Simulation summary

We ran r2SCAN meta-GGA on TiNi [P21/c] (no spin) and found that its volume is 13 Å³ per atom. Measurements on TiNi (P21/m) find a volume of 13.70 Å³/atom (diffraction).